First-principles data

Compound & Space group & Method & Atomic volume at 300 K with phonon contributions (r2SCAN+U) [Å^3/atom] & measured \\
\hline
NiHfF$_6$ & R$\bar{3}$ & r2SCAN+U, at 300 K with vibrations & 14.72 & - \\
Mn$_3$Cr$_2$Ge$_3$O$_{12}$ garnet & - & r2SCAN+U, at 300 K with vibrations & 11.08 & volume 10.80 Å³/atom (293 K, diffraction) \\
MgGaTi(PO$_4$)$_3$ & R3c & r2SCAN+U, at 300 K with vibrations & 11.93 & - \\
Na$_4$NiO$_4$ & P$\bar{1}$ & r2SCAN+U, at 300 K with vibrations & 13.70 & - \\
Ba$_4$Cu$_2$O$_7$ & P2$_1$/c & r2SCAN+U, at 300 K with vibrations & 16.31 & - \\
β-manganese dioxide & P4$_2$/mnm & r2SCAN+U, at 300 K with vibrations & 9.33 & volume 9.26 Å³/atom (diffraction) \\
Mn5O8 & C2/m & r2SCAN+U, at 300 K with vibrations & 10.62 & volume 10.42 Å³/atom (diffraction) \\
spinel cobalt chromite & Fd$\bar{3}$m & r2SCAN+U, at 300 K with vibrations & 10.50 & volume 10.34 Å³/atom (diffraction) \\
γ-iron orthosilicate & - & r2SCAN+U, at 300 K with vibrations & 10.13 & volume 9.98 Å³/atom (293 K, diffraction) \\
CaCu$_3$Sn$_4$O$_{12}$ & Im$\bar{3}$ & r2SCAN+U, at 300 K with vibrations & 11.37 & - \\
CuCr2O4 & I41/amd & r2SCAN+U, at 300 K with vibrations & 10.34 & volume 10.13 Å³/atom (295 K, diffraction) \\
BaTm$_2$NiO$_5$ & Immm & r2SCAN+U, at 300 K with vibrations & 13.39 & volume 13.41 Å³/atom (diffraction) \\